Computed values

With HSE06, we obtain for Pb5MgSe6 (C2/m) a calculated Eg (direct) of 1.396 eV.
Calculations on NiCeSi (P6₃/mmc) with HSE06 yield a calculated Eg (direct) of 0.488 eV.
With optB88-vdW, we obtain for MgO (Pm3̄m) (under 4 GPa pressure) a calculated Eg (direct) of 3.313 eV. When MgO (Fm-3m) at ambient pressure is measured, the band gap is 7.8 eV.
With PBEsol, we obtain for Pb3Hg2S3Te2 (I-4m2) a calculated Eg (direct) of 0.872 eV.
With r2SCAN+rVV10, we obtain for Sr2TeSe (P4/mmm) a calculated Eg (direct) of 1.216 eV.
Calculations on marcasite FeS2 (Pnnm) (+2.4% uniaxial strain along [010], other dimensions held) with HSE06 yield a calculated Eg (direct) of 2.904 eV.
With HSE06+D3(BJ), we obtain for C₄H₁₁NO₂ (P2₁/c) a calculated Eg (direct) of 6.848 eV and a hole eff. mass (directional harmonic avg.) of 1.677 m_e.
Calculations on C₈H₆N₂O₂Se₄ (P1̄) (ε_biax = +1.6% in the (100) plane) with mTASK yield a calculated Eg (direct) of 1.332 eV.
With DD-RSH-CAM, we obtain for Ag₂AsOF₅ (Imm2) (ε_biax = +1% in the (001) plane) a calculated Eg (direct) of 6.508 eV and a median ħω of optical transitions of 16.39 eV.
With RS-DDH, we obtain for RbBrF₂ (R3̄m) (with the lattice vectors of CsBrF₂) a calculated Eg (direct) of 7.710 eV.
With HSE06, we obtain for MoAg₂LiO₃F₃ (R3) a calculated Eg (direct) of 3.972 eV.
Calculations on Hf₄BaO₉ (Pmmn) with evGW0@r2SCAN yield a calculated Eg (direct) of 6.260 eV.
With WC, we obtain for cubic perovskite ZrBaO₃ a calculated Eg (direct) of 3.314 eV. As measured, it has a smallest direct gap of 5.3 eV (cubic perovskite, Gamma-Gamma).
With HISS+SOC, we obtain for AlGaIn₂As₄ (I4̄2m) a calculated Eg (direct) of 1.284 eV.
With HSE06@PBE, we obtain for TaGaBa₂O₆ (I4/mmm) (with the lattice vectors of Sr₂GaTaO₆) a calculated Eg (direct) of 5.886 eV.
Calculations on Sn₃Ca₄O₁₀ (I4/mmm) with MS2 yield a calculated Eg (direct) of 3.050 eV.
With PBE0, we obtain for Al₄GaN₂P₃ (I4̄m2) (+1% uniaxial strain parallel to [001]) a calculated Eg (direct) of 1.208 eV.
Calculations on Ge13Si3 (R3m) with WC yield a calculated Eg (direct) of 0.359 eV.
With r2SCAN, we obtain for CsPH (C2/m) (with the lattice vectors of CsAsH) a calculated Eg (direct) of 1.114 eV.
With evGW0@r2SCAN, we obtain for Al₃Ga₂NP₄ (R3m) a calculated Eg (direct) of 1.336 eV.
Calculations on C8H8N2O2 (C2/c) (at 3 GPa) with GW (G0W0 from PBEsol) yield a calculated Eg (direct) of 4.351 eV.
Calculations on Zr₂LaNaO₆ (P4/mmm) (with the lattice vectors of NaLaPb₂O₆) with r2SCAN yield a calculated Eg (direct) of 3.806 eV.
Calculations on Lu₂OS₂ (P2₁/c) (under 7.5 GPa pressure) with HSE06 yield a calculated Eg (direct) of 3.719 eV.
Calculations on Sn₂ZrS₂Se₄ (Cm) (under 2 GPa pressure) with LDA (remark: doubtful: the gap is so narrow that the bands may be crossed or inverted) yield a calculated Eg (direct) of 0.462 eV.